{"compound": "GeInSnTe", "space_group": "P-3m1, no. 164", "method": "DFT (r2SCAN)", "magnetic moment per atom [μB per atom]": 0.00}
{"compound": "Ba3H4O9Sn2", "space_group": "C2/m, no. 12", "method": "r2SCAN+rVV10", "heat of formation [eV atom⁻¹]": -2.11}
{"compound": "Ca3PI3", "space_group": "Pm-3m", "method": "r2SCAN+rVV10", "cell volume per atom [Å³ per atom]": 33.1, "experiment": "Ca3PI3 (I4132): volume = 33.35 Å³/atom (diffraction)"}
{"compound": "Th7Fe3", "space_group": "P63mc", "method": "DFT-PBE", "magnetic moment per atom [μB per atom]": 0.00}
{"compound": "langbeinite-type K2Mn2O12S3", "method": "r2SCAN+U+rVV10", "crystallographic density D_x [g/cm^3]": 3.11, "signed distance to the hull of all other phases (positive above) [meV atom⁻¹]": 6, "experiment": "density = 3.02 g/cm³ (manganolangbeinite, specific gravity)"}
{"compound": "CuO2Sr", "space_group": "P42/mmc, no. 131", "method": "r2SCAN linear response, Monte Carlo", "linear-response Néel temperature T_N [K]": 312, "experiment": "CuO2Sr (phase not stated): Néel temperature = 5 K (approximate value)"}
{"compound": "ordered EuTe0.5S0.5", "space_group": "R-3m, no. 166", "method": "DFT-PBE", "heat of formation [eV atom⁻¹]": -1.91}
{"compound": "BaCuS3Ti", "space_group": "Cmcm, no. 63", "method": "DFT (r2SCAN)", "remark": "the magnetic order is undecided", "magnetic moment per atom [μB per atom]": 0.17}
{"compound": "OsTh", "space_group": "Cmcm, no. 63", "method": "DFT-PBE", "magnetic moment per atom [μB per atom]": 0.00}
{"compound": "Fe2LuO4", "space_group": "P1, no. 1", "method": "r2SCAN+U", "largest local moment [μB]": 3.84, "saturation magnetization [T]": 0.00, "energy of the lowest non-ferromagnetic order relative to the ferromagnetic state [meV per magnetic atom]": -24, "experiment": "Fe2LuO4 (R-3m): net moment = 0.414 μB/atom (a saturated moment, from the magnetisation)"}
{"compound": "K2PaF7", "space_group": "C2/c", "method": "DFT (r2SCAN)", "crystallographic density D_x [g/cm^3]": 4.81, "signed distance to the hull of all other phases (positive above) [meV atom⁻¹]": -35, "cohesive energy of the solid [eV atom⁻¹]": 5.19}
{"compound": "Mn2Os", "space_group": "Pnma, no. 62", "method": "DFT (r2SCAN)", "largest local moment [μB]": 3.42, "saturation magnetization [T]": 0.00, "magnitude of the spin polarisation of the Fermi-level density of states [%]": 0.0, "energy of the lowest non-ferromagnetic order relative to the ferromagnetic state [meV per magnetic atom]": -286}
{"compound": "Re3S2Br5", "space_group": "P-1", "system": "no spin", "method": "DFT-PBE", "crystallographic density D_x [g/cm^3]": 4.77, "cohesive energy of the solid [eV atom⁻¹]": 4.18}
{"compound": "BRh4", "space_group": "Cmcm, no. 63", "method": "DFT (r2SCAN)", "theoretical VBM–CBM gap [eV]": 0.00}
{"compound": "Tl2HgO2", "space_group": "R-3m", "method": "hybrid DFT (HSE06)", "theoretical min. direct gap [eV]": 2.00}
{"compound": "tetragonal S2Si", "space_group": "I-42d, no. 122", "method": "rev-vdW-DF2", "cell volume per atom [Å³ per atom]": 21.7, "experiment": "volume = 21.34 Å³/atom (diffraction)"}
{"compound": "Bi2Br9Rb3", "space_group": "P1, no. 1", "method": "r2SCAN+rVV10", "cell volume per atom [Å³ per atom]": 36.0}
{"compound": "MnPtY", "space_group": "Imma, no. 74", "method": "DFT (r2SCAN)", "largest local moment [μB]": 3.70, "saturation magnetization [T]": 0.00, "magnitude of the spin polarisation of the Fermi-level density of states [%]": 0.0, "energy of the lowest non-ferromagnetic order relative to the ferromagnetic state [meV per magnetic atom]": -16}
{"compound": "F10Fe3", "space_group": "P-1, no. 2", "method": "DFT-PBE", "crystallographic density D_x [g/cm^3]": 3.13, "signed distance to the hull of all other phases (positive above) [meV atom⁻¹]": 9, "cohesive energy of the solid [eV atom⁻¹]": 4.11}
{"compound": "CaMg5P4", "space_group": "P-3m1, no. 164", "method": "hybrid DFT (HSE06)", "theoretical VBM–CBM gap [eV]": 1.95}
{"compound": "ordered K0.5Na0.5VN2", "space_group": "I-4, no. 82", "method": "r2SCAN+rVV10", "crystallographic density D_x [g/cm^3]": 3.13, "signed distance to the hull of all other phases (positive above) [meV atom⁻¹]": 40, "cohesive energy of the solid [eV atom⁻¹]": 4.81}
{"compound": "NaHfI5", "space_group": "C2/m", "method": "DFT (r2SCAN)", "crystallographic density D_x [g/cm^3]": 4.68, "signed distance to the hull of all other phases (positive above) [meV atom⁻¹]": 10, "cohesive energy of the solid [eV atom⁻¹]": 3.13}
{"compound": "PtAu7In2", "space_group": "Amm2", "system": "no spin", "method": "DFT (r2SCAN)", "heat of formation [eV atom⁻¹]": -0.14}
{"compound": "Li4Ni3O6", "space_group": "C2/m, no. 12", "method": "DFT (r2SCAN)", "largest local moment [μB]": 1.58, "saturation magnetization [T]": 0.00, "energy of the lowest non-ferromagnetic order relative to the ferromagnetic state [meV per magnetic atom]": -1}
{"compound": "HgIn2S4", "space_group": "Fd-3m", "method": "r2SCAN+rVV10", "bulk modulus K [GPa]": 76}
{"compound": "K2O4Sr", "space_group": "I-42d, no. 122", "method": "DD-r2SCANH with spin-orbit coupling", "theoretical VBM–CBM gap [eV]": 6.40}
{"compound": "Fe6Ge6Lu", "space_group": "P6/mmm, no. 191", "method": "DFT-PBE", "cell volume per atom [Å³ per atom]": 13.9}
{"compound": "PdScZn2", "space_group": "Cmcm, no. 63", "method": "DFT (r2SCAN)", "cell volume per atom [Å³ per atom]": 16.6}
{"compound": "Cl3Mn2", "space_group": "F-43m, no. 216", "method": "DFT (r2SCAN)", "heat of formation [eV atom⁻¹]": -1.21}
{"compound": "Ga2La2O7Sr", "space_group": "I4/mmm, no. 139", "method": "r2SCANh", "heat of formation [eV atom⁻¹]": -3.00}
{"compound": "HgNaO4V", "space_group": "Cmcm, no. 63", "method": "DFT (r2SCAN)", "bulk modulus K [GPa]": 59}
{"compound": "KNaO2", "space_group": "I4122", "method": "DFT (r2SCAN)", "cell volume per atom [Å³ per atom]": 18.6}